Calculated properties

With PBEsol, we obtain for strontium pyroantimonate (Sr2Sb2O7) (space group C2/m) a volume of 18.0 Å³ per atom.
With PBEsol, we obtain for ordered TiNiSi0.5Ge0.5 (space group P2_1/m) (P = 4 GPa) a volume of 12.9 Å³ per atom.
With HSE06, we obtain for AlGa4In2P7 (space group R3m) (P = 3 GPa) a volume of 21.1 Å³ per atom.
With r2SCAN+SOC, we obtain for Al3Mg2Rh (space group R-3m) a volume of 16.6 Å³ per atom.
With PBEsol, we obtain for PbSn4Se5 (space group C2/m) (-1.2% biaxial strain in the (001) plane) a volume of 26.3 Å³ per atom.
With LDA, we obtain for As4Ba3Cu2Mg2 (space group P-3m1) a volume of 24.5 Å³ per atom.
With CHGNet 0.3.0 (machine-learned potential), we obtain for iron (Fe) (space group Fm-3m) a volume of 10.7 Å³ per atom. Measurements on Fe (Fm-3m) find a volume of 11.58 Å³/atom (diffraction).
Calculations on Al4GaN2P3 (space group R3m) (-0.8% (10-10) biaxial strain) with PBEsol yield a volume of 16.1 Å³ per atom.